trigonal SeP₂O₆F₂ (space group P3̄, #147); BEEF-vdW; calculated VBM–CBM gap 3.63 eV
rhombohedral Ga₇P₅As₂ (space group R3m, #160), cell parameters taken from In₇P₅As₂; hybrid DFT (HSE06); calculated VBM–CBM gap 0.18 eV
In2HfO5 (space group Cmcm); DD-RSH-CAM+SOC; calculated VBM–CBM gap 5.45 eV
wurtzite BP, (0001) in-plane biaxial strain of -1%; M06-HF; calculated VBM–CBM gap 5.24 eV; vs lab value: unstrained BP (F-43m): band gap = 2.0 eV (298 K)
trigonal ZnS (space group P3m1, #156), (0001) in-plane biaxial strain of +2.4%; r2SCAN+D3(BJ); calculated VBM–CBM gap 2.51 eV; vs lab value: unstrained ZnS (zincblende, F-43m): band gap = 3.54 eV (300 K, direct)
defect chalcopyrite CdAl2Te4 (space group I-4); hybrid DFT (HSE06); calculated VBM–CBM gap 2.53 eV
trigonal HfPtS₄ (space group P3̄m1, #164), (0001) in-plane biaxial strain of -2%; r2SCAN+D3(BJ); calculated VBM–CBM gap 0.88 eV
tetragonal MoCuAl₄ (space group I4/mmm, #139), cell parameters taken from TiCuAl₄; DFT (PBEsol); calculated VBM–CBM gap 0.00 eV
hexagonal BN (space group P6̄m2, #187); hybrid DFT (HSE06); calculated VBM–CBM gap 5.67 eV; vs lab value: optical gap = 6.04 eV (deep-UV cryogenic micro-photoluminescence of the exciton)
Y2CN2O2 (space group P-3m1), +3% biaxial strain in the (0001) plane, other dimensions held; hybrid DFT (HSE06); calculated VBM–CBM gap 4.96 eV
V9Ti2Re (space group Cmmm), +3% biaxial strain in the (010) plane; HSE03; calculated VBM–CBM gap 0.00 eV
orthorhombic ordered In₀.₂₅Ga₀.₇₅N (space group Pmm2, #25), pressure: 4 GPa; HSEsol; calculated VBM–CBM gap 2.10 eV; vs lab value: In0.25Ga0.75N (alloy, P63mc): band gap = 2.55 eV (film, 105 nm, 295 K, optical transmission)